Computed values

At the r²SCAN level, Hf1 O8 Sn3 [C222] (remark: doubtful) shows a directional harmonic mean hole mass ⟨1/m_h*⟩⁻¹ of 2.663 m_e. According to PBE, Sr3Ti2SnO9 [P4/mmm] (+4.5% biaxial strain in the (001) plane, other dimensions held) has a calculated minimum vertical band gap of 2.040 eV. At the PBE level, Cu2 Fe1 Ge1 S4 [Fmm2] shows a max. atomic spin moment m_s of 3.091 Bohr magnetons. Measurements on Cu2 Fe1 Ge1 S4 (I-42m) find an ordered moment of 3.5 μB (for Fe, 4.2 K, powder neutron diffraction). At the MACE-MPA-0 (machine-learned potential) level, Ir1 O4 Sn1 [Cmmm] (under biaxial strain of +3% in the (100) plane) shows an E_strain of 25.07 meV/atom and a mean biaxial stress (tension positive) of 10.45 GPa. At the PBEsol level, Ba2ZrNbO6 [P4/mmm] shows a ΔE_f of -3.17 eV/atom. At the PBE level, Mg2 Pb1 [Fm-3m] (+3% uniaxial strain parallel to [001]) shows a volume of 27.9 A^3/atom. As measured, unstrained Mg2 Pb1 (Fm-3m) has a volume of 26.62 Å³/atom (diffraction). At the LDA level, N2 Si1 Zn1 [P3m1] (external pressure of 6 GPa) (remark: without LO-TO splitting) shows an ω_max(Γ) of 1045 1/cm. According to PBEsol, Al1 Co1 Nb1 Ru1 [P4mm] (under biaxial strain of -2.4% in the (001) plane) (remark: doubtful) has a longest center-to-vertex distance in the Co coordination polyhedron of 3.105 Å. According to LDA, tetragonal Mo5Si3 [I4/mcm] (remark: doubtful: it includes the strain energy of another functional's geometry) has a ΔE_f of -0.29 eV/atom. In the lab, it shows a formation enthalpy of -285 kJ/mol (298 K). According to PBEsol, B2 Fe2 Ni1 Pd1 [Cm] (under +4.5% shear between [100] and [010]) has a N(E) within ~0.4 eV of E_F of 0.740 states/eV per atom, a DOS spin polarization near E_F of -34.73 %, a max. atomic spin moment m_s of 2.275 Bohr magnetons, an E_strain of 4.970 meV/atom and a shear stress of 3.739 GPa. According to PBE+D3(BJ), Li3AgAuH5 [Imm2] has a D_calc of 5.955 g/cm^3, an average nearest-neighbor distance ⟨d_NN⟩ of 1.826 Å, a cell length a of 3.213 Å, a length of lattice vector b of 3.345 Å, a lattice parameter c of 17.16 Å and a mean distance between the H site and its first-shell neighbors of 1.914 Å. At the PBEsol level, Ge1 O8 Si2 Sn1 [C2] (under biaxial strain of +3.6% in the (001) plane) shows an electron band mass of 0.63 m_e. At the MACE-MPA-0 (machine-learned potential) level, Co3 Ge1 Pd1 Si1 [Pmma] (remark: without LO-TO splitting) shows an ω_max(Γ) of 395 1/cm. According to PBEsol, C-type Lu2Si2O7 (uniaxially strained by +2.4% along [100], zero transverse strain) (remark: without LO-TO splitting) has an ω_max(Γ) of 1038 1/cm. According to MS2, Cs1 P2 Ti2 [I4/mmm] has a N(E) within ~0.2 eV of E_F of 0.542 states/eV per atom. According to GLLB-SC, Ge2 S5 Sb1 Sc1 [P3m1] has an electron band mass of 0.75 m_e. At the PBEsol level, Mg2 Na2 Se1 Si1 [Pmm2] shows a calculated E_gap of 0.00 eV. According to HSE06, a sheet of Sb2Te3 has a calculated minimum vertical band gap of 1.195 eV. According to LDA, H1 Se1 Y1 [P-6m2] (-2.4% uniaxial strain parallel to [11-20]) (remark: without LO-TO splitting) has an ω_max(Γ) of 1212 1/cm. According to PBE, δ1-MoN (under biaxial strain of -1.5% in the (0001) plane) has a calculated E_gap of 0.00 eV. Measurements on unstrained MoN (P63mc) find a band gap of 0 eV (a metal, no gap). At the PBE level, C5 Mo1 Ta3 V1 [R3m] shows a cell length a of 3.118 Å, a lattice parameter c of 37.95 Å, a D_calc of 11.69 g/cm^3, an average nearest-neighbor distance ⟨d_NN⟩ of 2.191 Å, a distance from molybdenum to the closest atom in its first coordination shell of 2.194 Å and a longest center-to-vertex distance in the Mo coordination polyhedron of 2.197 Å. According to PET-OMAD-S (machine-learned potential), Ge7 Si5 Sn2 [Imm2] (Imm2 ordering, 29% unlike pairs) has a ΔE_f of 0.04 eV/atom. According to PBE, Co1 Fe1 Pt1 [P3m1] (in the FeCoNi lattice) has a magnetic moment per atom of 1.14 μ_B/atom. At the PBEsol level, an ultrathin sheet of Ge1 Se1 (uniaxial Δa/a_0 = +1.2%, with a the shortest lattice vector) shows an E_vac − E_VBM of 4.37 eV.